Calculated properties

Co2LiGe [Fm-3m]; r²SCAN; centre of the filled Co d states: -1.38 eV
B3O3S [P-1]; r2SCAN+rVV10; bulk modulus: 41 GPa
SmCl2F [C2/c]; r²SCAN (remark: 4f moments left out); net magnetic moment: 0.00 μB per atom
Sn2KTe3 [P-3m1]; r²SCAN; volume: 34.2 Å³ per atom
TaTiC2 [P63/mmc]; r²SCAN; formation energy: -0.80 eV per atom
Ag3K5F12 [P-1]; r²SCAN; formation energy: -2.19 eV per atom
MnVSi4 [Cmmm]; r²SCAN; volume: 11.8 Å³ per atom
Ni2SiO4 [Fd-3m]; PBE; largest atomic moment: 1.56 μB; magnetisation: 0.00 T; lead of parallel spins over the best other order: -12 meV per magnetic atom [experiment: Ni2SiO4 (Pnma): ordered moment 2.03 μB (for Ni, 2 K, neutron powder diffraction)]
Pd3Rb2S4 [Fddd]; r2SCAN+rVV10; bulk modulus: 31 GPa
PbFCl-type SrIF; HSE06+D3; formation energy: -3.10 eV per atom
LiBi2AuSe4 [C2/c]; HSE06; calculated band gap: 1.54 eV
BPS3 [P213], start: r²SCAN; GW (G₀W₀@r2SCAN); calculated band gap: 4.29 eV
AuYGd [Pnma]; r²SCAN; formation energy: -0.66 eV per atom
Cr2KF6 [P-1]; r2SCAN+U; calculated least direct gap: 1.19 eV
BiCl3 [Pnma]; r2SCAN+D4; density: 4.92 g/cm³ [experiment: BiCl3 (Pna21): density 4.75 g/cm³ (given as specific gravity)]
Zn2Mn2CsSb3 [P63/mmc]; the learned potential PET-OMATPES, at its own relaxed structure and not DFT's; volume in a learned potential, at its own relaxed structure: 28.77 Å³ per atom; formation energy in a learned potential, at its own relaxed structures: -0.299 eV per atom; energy above rivals in a learned potential, at its own relaxed structures: 62 meV per atom
K4AgInTe4 [I222]; r2SCAN+rVV10; bulk modulus: 19 GPa
BaPd2Sb2 [I4/mmm], no spin; r²SCAN; bulk modulus: 71 GPa
Ni3Ca [R-3m]; PBEsol; density: 6.46 g/cm³; states at Fermi level: 0.82 per eV per atom
Al2LiSbO6 [R3]; r²SCAN; formation energy: -2.55 eV per atom
Mn3Fe2B2 [Amm2]; r²SCAN; density: 6.96 g/cm³; energy above competing phases: 72 meV/atom; cohesive energy: 4.68 eV/atom; states at Fermi level: 0.48 per eV per atom
tavorite LiFePO4F; r²SCAN; net magnetic moment: 0.00 μB per atom
WTi2Li2OF14 [I41/a]; r2SCAN+rVV10; calculated band gap: 4.78 eV
MoOCl3 [P42nm]; PBE; net magnetic moment: 0.00 μB per atom